## BaZrO3 with the perovskite structure, (111) film, -2% epitaxial strain, P-1 structure, pseudocubic cell with a ≤ b ≤ c
r²SCAN+rVV10 results
remark: not checked against measurements; its symmetry isn't settled
a-axis length: 4.154 Å
unit cell parameter b: 4.161 Å
cell length c: 4.163 Å
cell volume per formula unit: 71.91 Å³
mean metal–anion–metal bridging angle between octahedra: 172.4 degrees
maximum deviation of the cell angles from 90°: 1.4 degrees

## polar orthorhombic (Pca21) HfO2 with Gd on 6.25% of the cation sites and Nb on 6.25% of the cation sites, stress-free, one quasi-random Hf28Gd2Nb2O64 cell
hybrid DFT (HSE06) results
remark: not checked against measurements
cell length a: 5.260 Å
b-axis lattice parameter: 5.052 Å
c-axis length: 5.079 Å

## AlN constrained to the flat-layered hexagonal structure with Sc (33.3% of total cations) progressively filling consecutive cation layers stacked along [0001], fully relaxed Al32Sc16N48 supercell
DFT-LDA results
cell length a: 3.441 Å
c-axis length: 4.170 Å

## LiAuSn (space group P63/mmc)
DFT (r2SCAN) results
cell length a: 4.703 Å
unit cell dimension c: 6.063 Å
expt.: a = 4.671, c = 6.037 Å (X-ray diffraction)

## w-ZnO:Cd with Cd at 25% of cation sites, unstressed, disorder represented by a single Zn36Cd12O48 quasirandom cell
DFT (PBEsol) results
remark: not checked against measurements
cell length a: 3.321 Å
c-axis length: 5.324 Å

## Ruddlesden-Popper Sr3Ti2O7, (001) film at +2% biaxial strain, space group Cmc21, the ideal Ruddlesden-Popper cell's axes a ≤ b
DFT (PBEsol) results
remark: not checked against measurements; functionals give different space groups
a-axis length: 3.964 Å
unit cell parameter b: 3.964 Å
cell length c: 19.939 Å
cell volume per formula unit: 156.66 Å³
mean metal–anion–metal bridging angle between octahedra: 173.6 degrees

## 180° wall between polar domains on the (10-10) plane of wurtzite Al0.667Zn0.167Ti0.167N, zigzag IDB* wall, 1 random configuration, cell size 216 sites
r²SCAN+rVV10 results
a-axis lattice parameter (single domain): 3.167 Å
single-domain lattice constant c: 5.009 Å

## RP-type layered perovskite Sr4Ti3O10, (001) film at -1% biaxial strain, space group Cmce, the ideal Ruddlesden-Popper cell's axes a ≤ b
DFT (PBEsol) results
remark: not checked against measurements
a-axis length: 3.848 Å
unit cell parameter b: 3.848 Å
cell length c: 28.226 Å
cell volume per formula unit: 208.94 Å³
mean metal–anion–metal bridging angle between octahedra: 174.5 degrees